Computed values

Task: estimate the DFT-PBEsol result for AgCuSi₂Sr (I-4m2, no. 119).
Answer: ΔEf -0.35 eV atom⁻¹

Q: What does DFT-r2SCAN give for GaN₃ScY (P3m1, no. 156) (+1.5% uniaxial strain along [1-100])?
A: The average strain perpendicular to the loading direction is -0.450 %.

Q: What does r²SCAN+rVV10 give for Ag₂Au₃ (C2/m, no. 12) (-2.4% biaxial strain in the (001) plane) (remark: doubtful)?
A: The energy difference ΔE with respect to the unstrained lattice is 7.406 meV atom⁻¹.

Task: estimate the MACE-MPA-0 (machine-learned potential) result for CdCu₂S₂SnTe₂ (C2, no. 5).
Answer: ΔEf -0.31 eV atom⁻¹

Task: estimate the B1WC result for Mg3Mn3Se4Te2 (P3m1) (remark: not the ground state).
Answer: calculated bandgap 1.37 eV

Task: estimate the DD-r²SCANH result for AuIn₅S₄Se₄ (P-42m, no. 111) (on the lattice of AgIn5S4Se4).
Answer: calculated lowest direct bandgap 1.280 eV

Q: What does PET-OMAD-S (machine-learned potential) give for Al₂As₃Ga₂Sb (Cmm2, no. 35)?
A: The ΔEf is -0.28 eV atom⁻¹.

Task: estimate the r²SCAN+D3(BJ)-ATM result for AlKO₂ (P6₃/mmc, no. 194).
Answer: calculated bandgap 5.43 eV

Q: What does DD-r²SCANH give for BaN₂Zr (P4/nmm, no. 129)?
A: The calculated lowest direct bandgap is 2.254 eV.
Experimentally, BaN2Zr (P4/nmm) has a smallest direct gap of 1.99 eV (298 K, diffuse reflectance).

Q: What does DFT-HSE06 give for La2CdSi (Fm-3m) (remark: doubtful: it includes the strain energy of another functional's geometry)?
A: The ΔEf is -0.47 eV atom⁻¹.

Q: What does DFT (LDA) give for Ti3VNiZn (Imm2)?
A: The near-Fermi-level density of states (DOS, window half-width ≈ 0.4 eV) is 1.054 states/eV per atom.

Task: estimate the MACE-MPA-0 (machine-learned potential) result for Ca₂Co₃Cu (R-3m, no. 166).
Answer: atomic volume 16.0 A^3/atom

Task: estimate the optB88-vdW result for AgCu₂W (P4/mmm, no. 123).
Answer: atomic volume 14.6 A^3/atom

Task: estimate the DFT-r2SCAN result for ordered Mg₀.₇₅Cd₀.₂₅S (P-43m, no. 215) (-0.75% uniaxial strain along [001]).
Answer: energy difference ΔE with respect to the unstrained lattice 0.138 meV atom⁻¹ and longitudinal stress in uniaxial tension (+) or compression (−) -0.223 GPa

Task: estimate the LDA+SOC result for PtAg5 (P-62m) (remark: doubtful: it includes the strain energy of another functional's geometry).
Answer: ΔEf 0.05 eV atom⁻¹

Q: What does DFT-r2SCAN give for Ru₄Ti₃V (Im-3m, no. 229)?
A: The modulus of rigidity (Hill average) is 113.8 GPa, the Young's modulus (Voigt–Reuss–Hill average) is 294.9 GPa, the largest normal-mode wavenumber at the simulation cell's Brillouin-zone center is 306.2 cm^-1, the mixing enthalpy with respect to Pm-3m VRu and Pm-3m TiRu is 5.201 meV atom⁻¹, the Poisson's ratio (Hill) is 0.295 and the longitudinal wave velocity of the polycrystalline aggregate is 6.685 km s⁻¹.

Task: estimate the SevenNet-l3i5+D3(BJ) (machine-learned potential) result for S₅Ta₂ (C2/c, no. 15) (remark: without LO-TO splitting).
Answer: highest-frequency Γ mode without LO–TO splitting 445 cm^-1

Q: What does MACE-MPA-0 (machine-learned potential) give for Mn₂S₄Sn (Cmmm, no. 65) (+0.75% shear strain between [010] and [100]) (remark: without LO-TO splitting)?
A: The highest-frequency Γ mode without LO–TO splitting is 282 cm^-1.

Q: What does DFT (LDA) give for Au₄GeMg₂Zr (P4/mmm, no. 123)?
A: The near-Fermi-level density of states (DOS, window half-width ≈ 0.2 eV) is 0.394 states/eV per atom.

Task: estimate the DFT-HSE06 result for Ga2AlN3 (Imm2).
Answer: calculated bandgap 3.77 eV
Experimentally, Ga2AlN3 (alloy, P63mc) has a band gap of 4.09 eV (film, photoluminescence peak).

Task: estimate the DFT-PBEsol result for GeRuTi (P-6m2, no. 187).
Answer: bulk modulus B0 192 GPa

Q: What does DFT-r2SCAN give for Hf₂NZn (P6₃/mmc, no. 194)?
A: The density is 11.66 g/cm³, the ⟨dNN⟩ is 2.399 Å, the lattice constant a is 3.221 Å, the unit cell dimension c is 13.83 Å and the mean Hf-site bond distance (CN = 3) is 2.233 Å.

Q: What does PET-OMat-S+D3(BJ) (machine-learned potential) give for Ba₆GeO₈ (Fm-3m, no. 225)?
A: The bulk modulus B0 is 76 GPa.

Q: What does MACE-MPA-0 (machine-learned potential) give for Cs2KOI (P4/mmm)?
A: The bulk modulus B0 is 19 GPa.